DFT results

PBE gives ordered NaI0.75Cl0.25 (Pm-3m, cubic) a crystallographic density Dx of 3.266 g/cm^3, a mean nearest-neighbour distance of 3.185 Å, a lattice parameter along the a axis of 6.369 Å and a ⟨dNN⟩ (Na site, 6-fold coordination) of 3.185 Å.
PET-OMat-S (machine-learned potential) predicts that HgZnGaSb2 (P2/m, monoclinic) has a formation energy per atom of 0.15 eV/atom.
r2SCAN+rVV10 predicts that TiS2 (P-3m1) (-1.5% biaxial strain in the (0001) plane) has a near-Fermi-level density of states (DOS, window half-width ≈ 0.2 eV) of 0.076 states/eV per atom, a total energy per atom referenced to zero strain of 5.534 meV per atom and a mean in-plane stress (negative in compression) of -2.825 GPa.
PET-OMAD-S (machine-learned potential) predicts that alpha-quartz silicon dioxide (P3121, trigonal) (ε_biax = +1.5% in the (0001) plane) (remark: without LO-TO splitting) has a maximum zone-center phonon frequency (no LO-TO splitting) of 1127 cm⁻¹. In the lab, unstrained SiO2 (P3221) shows a highest zone-centre phonon of 1157 cm⁻¹ (1.5 K, infrared reflectivity fit).
PBE predicts that ordered ZnS0.2Se0.4Te0.4 (R3m, rhombohedral) has a formation energy per atom of -0.58 eV/atom.
r2SCAN predicts that a 2D form of GeNBr (in the TiNBr lattice) has an EA of 5.24 eV.
PBEsol predicts that ordered Mg0.5Hg0.5O5 (C2/m, monoclinic) has a mean distance between the O site and its first-shell neighbors of 2.000 Å.
PBEsol predicts that chalcopyrite zinc silicon diarsenide (I-42d, tetragonal) (-3% biaxial strain in (100), no Poisson relaxation) (remark: doubtful) has a mean in-plane stress (negative in compression) of -6.149 GPa.
PET-OMat-S (machine-learned potential) gives InGa2As2Sb (Imm2, orthorhombic) (ε_biax = +1% in the (001) plane) a total energy per atom referenced to zero strain of 1.238 meV per atom and a mean in-plane stress (negative in compression) of 0.745 GPa.
PBE predicts that elpasolite dipotassium sodium aluminum hexafluoride (ε_biax = -0.75% in the (111) plane) has a lattice parameter along the a axis of 8.232 Å, a crystallographic density Dx of 2.884 g/cm^3, a mean nearest-neighbour distance of 2.095 Å, a shortest bond length from F to its first coordination sphere of 1.837 Å, a longest F–X distance (X = first-shell neighbor) of 1.837 Å and a strain perpendicular to the (111) plane of 0.517 %. When unstrained K2NaAlF6 (cubic Fm3m elpasolite, Fm-3m) is measured, a = 8.119 Å (X-ray diffraction). When unstrained K2NaAlF6 (elpasolite, Fm-3m) is measured, the density is 2.99 g/cm³ (given as specific gravity).
PBEsol predicts that InB2N3 (P3m1, trigonal) (-3.6% uniaxial deformation along [0001], cell otherwise fixed) has an electron band mass of 0.46 m0.
rev-vdW-DF2 predicts that GeZnO2 (P4/nmm) has a near-Fermi-level density of states (DOS, window half-width ≈ 0.2 eV) of 0.144 states/eV per atom.
PBE predicts that ordered Hf0.375Ti0.625N (P4/mmm, tetragonal) has a near-Fermi-level density of states (DOS, window half-width ≈ 0.4 eV) of 0.426 states/eV per atom and an energy relative to the ordered Pmmm structure of 1.377 meV per atom.
r2SCAN gives ordered AlP0.8As0.2 (I-4, tetragonal) a c33 of 133.1 GPa, a c44 of 65.06 GPa, a Poisson's ratio (Voigt–Reuss–Hill average) of 0.259, an empirical Vickers hardness estimate of 7.588 GPa, a longitudinal sound velocity vl (polycrystalline) of 7.650 km/s and an isotropic aggregate VS of 4.363 km/s.
WC gives yttrium monoaluminate (R32, rhombohedral) (+2.4% uniaxial strain parallel to [1-100]) (remark: doubtful) a reciprocal of the direction-averaged inverse hole effective mass of 1.683 m0.
RPBE+D3 gives carborundum (P-6m2, hexagonal) a mean atomic volume of 9.1 Å^3/atom. Experiment gives SiC (R3m) a volume of 10.35 Å³/atom (diffraction).
PET-OMat-S (machine-learned potential) gives LiMg2 (P63/mmc, hexagonal) a B0 of 27 GPa.
PBEsol predicts that Au5Ag6Sb3 (P3m1, trigonal) has a crystallographic density Dx of 12.57 g/cm^3, a mean nearest-neighbour distance of 2.889 Å, a lattice parameter along the a axis of 3.022 Å, a c-axis lattice parameter of 33.34 Å and a ⟨dNN⟩ (Sb site, 12-fold coordination) of 3.064 Å.
r2SCAN predicts that a 2D form of Hf2ZrS2Se4 (remark: doubtful) has an EA of 4.99 eV.
MACE-MPA-0 (machine-learned potential) predicts that HfWSi4 (Cmmm) has an arithmetic mean of the Voigt and Reuss shear moduli of 119.9 GPa, a Young's modulus (Voigt–Reuss–Hill average) of 292.1 GPa, a Poisson's ratio (Voigt–Reuss–Hill average) of 0.218, a longitudinal sound velocity vl (polycrystalline) of 6.067 km/s, an isotropic aggregate VS of 3.642 km/s and a θD from the mean sound velocity of 491.5 K.
PBE predicts that Ti3Co3Ge2Si (P-6, hexagonal) (ε_biax = +2% in the (0001) plane) has a near-Fermi-level density of states (DOS, window half-width ≈ 0.2 eV) of 0.911 states/eV per atom.
PBE+D3(BJ) gives LiBeAs (P4/nmm, tetragonal) a B0 of 62 GPa.
rev-vdW-DF2 gives ordered Hf0.25Zr0.5Ti0.25O2 (C222, orthorhombic) (-2% uniaxial strain parallel to [100]) an electron band mass of 0.85 m0.
PBEsol predicts that Ga3P2As (P3m1) (on the lattice of In3P2As) has a c44 of 31.80 GPa, a Poisson's ratio (Voigt–Reuss–Hill average) of -0.015, a longitudinal sound velocity vl (polycrystalline) of 4.242 km/s, an isotropic aggregate VS of 3.021 km/s and a θD from the mean sound velocity of 327.5 K.
PBEsol gives Ga4Al2Sb2PN3 (Pm, monoclinic) (+0.8% uniaxial strain parallel to [001]) a mean atomic volume of 18.2 Å^3/atom.
r2SCAN predicts that ordered Hg0.25Zn0.75Se0.5Te0.5 (P3m1, trigonal) (remark: doubtful: it includes the strain energy of another functional's geometry) has a formation energy per atom of -0.52 eV/atom.
r2SCAN predicts that CdGeSe2 (P4mm, tetragonal) has a near-Fermi-level density of states (DOS, window half-width ≈ 0.2 eV) of 0.197 states/eV per atom and an avg. Fermi velocity vF of 4.062 10⁵ m/s.
PBE gives boron subphosphide (R-3m, rhombohedral) (remark: without LO-TO splitting) a maximum zone-center phonon frequency (no LO-TO splitting) of 1040 cm⁻¹.
PET-OMat-S (machine-learned potential) predicts that Fe2Co4TlGa (R-3m, rhombohedral) has a lowest zone-center optical phonon frequency (negative if imaginary) of 94.30 cm⁻¹.
LDA gives PtNi3SiGe3 (Pm, monoclinic) (remark: doubtful: it includes the strain energy of another functional's geometry) a formation energy per atom of -0.46 eV/atom.
TPSS predicts that InAlSb2 (P3m1) (remark: doubtful: it includes the strain energy of another functional's geometry) has a formation energy per atom of -0.08 eV/atom.
SevenNet-0 (machine-learned potential) predicts that In5Ga2PAs6 (R3m, rhombohedral) (remark: without LO-TO splitting) has a maximum zone-center phonon frequency (no LO-TO splitting) of 297 cm⁻¹.